First-principles data

Formula	Symmetry	Case	Method	Remark	Result	measured
C28H18N2O2	P21/c	at a pressure of 3 GPa	r2SCAN+D3(BJ)	without LO-TO splitting	highest optical phonon frequency at Γ 3523 cm-1	C28H18N2O2 (P21/c) at ambient pressure: highest zone-centre phonon 3376 cm⁻¹ (powder, infrared absorption in KBr)
Ti3MoSe6	R-3	lattice parameters set to Zr3MoSe6 values	DFT (PBEsol)	-	mean density of states in a window of roughly ±0.2 eV centred on EF 0.680 states/eV per atom; near-EF spin polarization -11.98 %; largest single-site spin moment (m_max) 1.167 μ_B	-
Fe14AlGe	Cmmm	-	GAM	-	mean density of states in a window of roughly ±0.4 eV centred on EF 0.712 states/eV per atom; near-EF spin polarization -46.28 %; largest single-site spin moment (m_max) 2.630 μ_B	-
VPt3	P63/mmc	-	MEAM (force field)	-	VRH shear modulus G 92.95 GPa; modulus of elasticity (Hill average) 251.4 GPa; total energy with respect to the Pm-3m structure 16.32 meV/atom; Poisson's ratio (Voigt–Reuss–Hill average) 0.352; longitudinal sound speed in the polycrystalline material 4.724 km s⁻¹; shear sound speed (polycrystalline) 2.256 km s⁻¹	-